At the GLLB-SC level, CdCs$_2$S$_2$O$_6$ (R$\bar{3}$m, No. 166) shows a theoretical bandgap of 5.8 eV.
According to DFT (PBEsol), L12 Pt$_3$Fe (remark: not the ground state) has a density of states within about 0.2 eV of the Fermi energy of 1.104 states/eV per atom, a Fermi velocity averaged over the Fermi surface of 3.141 10⁵ m/s, a near-E$_F$ spin polarization of -36.29 % and a highest spin moment of any atom of 3.274 μB. In the lab, it shows an ordered moment of 3.3 μB (Cu3Au type, for Fe, 0 K, saturation moment).
According to HSE06@PBE, Zn$_3$Mg$_3$S$_5$Te (P3m1, No. 156) has a theoretical bandgap of 1.3 eV.
At the DFT (PBE) level, HfZr3O8 (I-42m) (+1% uniaxial strain along [001]) shows a mean atomic volume of 12 Å3/atom.
According to GW (G0W0@PBE), Mg3ZnO4 (P4/mmm) has a theoretical bandgap of 4.6 eV.
According to SevenNet-l3i5 (machine-learned potential), NbZr$_4$N$_5$ (R$\bar{3}$m, No. 166) has a G$_H$ of 114.2 GPa, a Young's modulus (Voigt–Reuss–Hill average) of 297.9 GPa, a C$_{11}$ of 402.9 GPa, a C$_{12}$ of 173.1 GPa, a C$_{13}$ of 191.6 GPa and a C$_{33}$ of 360.2 GPa.
At the DFT (PBE) level, ordered Hf$_{0.2}$Zr$_{0.8}$N (C2/m, No. 12) shows an a-axis lattice constant of 10.77 Å, a lattice parameter b of 3.235 Å, a c-axis lattice parameter of 7.947 Å, a calculated density of 8.457 g/cm³, a mean nearest-neighbor separation of 2.269 Å and a β (conventional cell) of 119.6 degrees.
At the DFT (r2SCAN) level, LaPdFeGe2 (F222) (-2.4% biaxial strain in the (001) plane) shows a total magnetic moment per atom of 0.0 Bohr magnetons per atom.
According to PW91, ordered Ge$_{0.125}$Sn$_{0.875}$ (P$\bar{4}$3m, No. 215) has a mean atomic volume of 35 Å3/atom.
According to AM05, GaY$_2$N$_3$ (P3m1, No. 156) (remark: doubtful: it includes the strain energy of another functional's geometry) has an E$_{form}$ of -1.2 eV atom⁻¹.
At the PBE+U level, VLi$_3$Rb$_2$O$_4$ (Ibam, No. 72) shows a highest spin moment of any atom of 1.820 μB.
According to DFT (PBE), ZrGeO$_4$ (P$\bar{4}$2$_1$m, No. 113) has a mean atomic volume of 11 Å3/atom. When ZrGeO4 (I41/a) is measured, the volume is 10.41 Å³/atom (diffraction).